First-principles data

RuOF2 (space group C2/c) by DFT-r2SCAN -> net magnetic moment μ 0.00 μB per atom
Cs₉Ag₃As₂I₆ (space group #166) by r²SCAN+rVV10 -> net magnetic moment μ 0.00 μB per atom
Hf₅Re₃Hg₃ (space group #107) by DFT-r2SCAN -> bulk elastic modulus 141 GPa
Na₂Mg₇ (space group #164) by r²SCAN+rVV10 -> formation energy 0.05 eV per atom
CaThSb₂ (space group #166) by DFT-r2SCAN -> volumetric mass density 6.47 g/cm^3, formation energy ΔEcp relative to the most competing phases -40 meV per atom, E_coh 4.50 eV per atom
TaRuSb (space group #216) by r²SCAN+rVV10 -> formation energy -0.46 eV per atom
CsRbCu₂TiSnO₆ (space group #11) by r²SCAN+rVV10 -> bulk elastic modulus 33 GPa
LiAg3Ta4O12 (space group R3), (01-12) surface by DFT-r2SCAN -> specific surface energy 1.11 J m-2
La₂Se₂S (space group #62) by r²SCAN+rVV10 -> bulk elastic modulus 69 GPa
Sc₄Te₅ (space group #87) by DFT-r2SCAN -> volumetric mass density 5.44 g/cm^3, formation energy ΔEcp relative to the most competing phases 46 meV per atom, E_coh 4.44 eV per atom, Fermi-level density of states 0.51 per eV per atom
Cs₂ZrSnTe₄ (space group #13) by r²SCAN+rVV10 -> computed band-gap energy 0.96 eV
cubic In₂Ge₂O₇ by DFT-r2SCAN -> shear elastic modulus 98 GPa, Young's modulus E 257 GPa
Sr₂ZnAsN (space group #123) by DFT-r2SCAN -> bulk elastic modulus 64 GPa
CsThCuPo₃ (space group #63) by r²SCAN+rVV10 -> shear elastic modulus 13 GPa, Young's modulus E 33 GPa
Th₂Ta₄Al₇ (space group #166) by DFT-r2SCAN -> bulk elastic modulus 118 GPa
Fe₇N₂ (space group #20) by DFT-r2SCAN -> volumetric mass density 7.24 g/cm^3, formation energy ΔEcp relative to the most competing phases 81 meV per atom, E_coh 4.70 eV per atom, Fermi-level density of states 0.55 per eV per atom
Pb (space group #225) by DFT-r2SCAN -> formation energy 0.00 eV per atom
cinnabar HgTe (space group P3121) by G0W0@r²SCAN (with r²SCAN's spin-orbit coupling added) -> computed min. direct gap (G0W0, incl. SOC) 1.01 eV, computed G₀W₀+SOC gap difference Eg(direct) − Eg(fundamental) 0.07 eV
Li₃Ca₂PN₄ (space group #12) by HSEsol -> average volume per atom 10.7 Å³ per atom
Mg₆MnVO₈ (space group #225) by r²SCAN+U -> volumetric mass density 4.07 g/cm^3, formation energy ΔEcp relative to the most competing phases 42 meV per atom
SnGe4Si5 (space group I-4), (231) surface by DFT-r2SCAN (remark: may be polar) -> specific surface energy 1.30 J m-2
Zr₈Nb₈SnSb₇ (space group #99) by DFT-r2SCAN -> shear elastic modulus 45 GPa, Young's modulus E 120 GPa
MnFe₂Ge₂ (space group #51) by DFT-r2SCAN -> formation energy -0.05 eV per atom
BaSrZnTeO₆(01-12) (space group #148) by HSE06, as a correction to r²SCAN+rVV10 -> HSE06-calculated ionization energy (IE) 5.67 eV, electron affinity χ calculated with HSE06 1.41 eV
Ti₂Mo₂MnAlSi₂ (space group #87) by DFT-r2SCAN -> mean formation energy of a set of vacancies 2.34 eV
Ba₇Zn₂In₄Sn₆Br₂ (space group #166) by r²SCAN+rVV10 -> volumetric mass density 5.66 g/cm^3, formation energy ΔEcp relative to the most competing phases 26 meV per atom, E_coh 3.47 eV per atom, Fermi-level density of states 0.18 per eV per atom
V3S4 (space group P63/m) by DFT-r2SCAN -> shear elastic modulus 47 GPa, Young's modulus E 111 GPa
Mn₃AlC (space group #62) by DFT-r2SCAN -> maximum on-site magnetic moment 2.69 μB, magnetization 1.61 T, absolute spin polarisation at the Fermi level 43 %, energy change from FM to the most stable non-FM ordering 56 meV per magnetic atom [experiment: Mn3AlC (perovskite type, Pm-3m): ordered moment = 1.25 μB (for Mn); Mn3AlC (Pm-3m): net moment = 0.72 μB/atom (extrapolated to 0 K, from the saturation magnetisation, on an induction-melted alloy)]
ZnIn₂S₄ (space group #91) by DFT-HSE06 -> computed Eg^dir 1.87 eV [experiment: ZnIn2S4 (hexagonal, P63mc): optical gap = 2.44 eV (powder, hydrothermal flower-like particles about 1 um across, approximate value, UV-vis diffuse reflectance)]
NbSCl (space group #59) by vdW-DF3-opt2 -> formation energy -1.33 eV per atom
SrCuSi (space group P63/mmc), slab: large by DFT-r2SCAN (remark: −1.08 eV on another face) -> r²SCAN adsorption energy of N₂ -0.39 eV
CsTa₁₄Si₁₄N₃₅ (space group #143) by DFT-r2SCAN -> average volume per atom 13.1 Å³ per atom